Computed values

| compound | space group | case | method | remark | result | experiment |
|---|---|---|---|---|---|---|
| LaNiAgSi2(100) | P4/nmm | 8.3 Å film | WC | - | density of states within about 0.2 eV of the Fermi level 0.624 states/eV per atom | - |
| Ba4In2O | P21/m | N_O center, 1 in 4 | r2SCAN+SOC | - | density of states within about 0.4 eV of the Fermi level 0.713 states/eV per atom | - |
| MgHgTe2(110) | I-42d | 13.7 Å film | r2SCAN meta-GGA | - | electron affinity 3.95 eV | - |
| Sr2YScAu4Zn4 | C2/m | - | DFT (PBEsol) | - | density of states within about 0.4 eV of the Fermi level 0.677 states/eV per atom; shear modulus (Hill average) 19.36 GPa; Young's modulus (Hill average) 52.94 GPa; highest zone-centre vibration of the computed cell 204.2 cm⁻¹; energy of mixing from SrYAu2Zn2 and SrScAu2Zn2 in the P-3m1 structure 5.659 meV/atom; Poisson's ratio (Hill average) 0.367 | - |
| CdInPSe | R3m | - | DFT-LDA | doubtful: it includes the strain energy of another functional's geometry | formation energy -0.35 eV per atom | - |
| Ta3Ni2 | I4/mmm | neutral V_Ta center (14-fold site), 25-atom cell, Ta-rich | r2SCAN+SOC | - | formation energy 3.28 eV | - |
| Sr3TaAl2O9 | P-3m1 | Hf_Sr center (site 2 of 2), 1 in 9 | r2SCAN meta-GGA | doubtful: the result may have an error that comes from the set-up or the analysis | mean distance from the doped site to its 12 nearest neighbours 2.597 Å | - |
| Rb2AgBr3 | Pnma | Pt_Ag center, 1 in 8 | DFT (PBEsol) | - | substitution energy 2.55 eV | - |
| L12 TiPd3 | Pm-3m | Fe_Ti center, 1 in 8 | r2SCAN meta-GGA | - | spin polarisation near the Fermi level -19.37 %; net spin moment of the cell 4.68 μB; largest spin moment on one atom 3.664 μB | - |
| IrBiO4 | - | (001) film, about 7 Å thick (on the ordered crystal's own axes), with Sb for the outermost Bi | r2SCAN meta-GGA | doubtful | density of states within about 0.2 eV of the Fermi level 0.404 states/eV per atom; spin polarisation near the Fermi level 25.22 %; largest spin moment on one atom 0.613 μB | - |
| GaAl2N2P | P1 | - | OFR2 | - | computed gap between filled and empty levels 0.062 eV | - |
| scheelite-type calcium molybdate | - | - | DD-r2SCANH | - | computed widest gap near the Fermi level 6.020 eV; computed gap between filled and empty levels 6.020 eV | band gap 3.79 eV (tetragonal scheelite, powder, UV-vis diffuse reflectance) |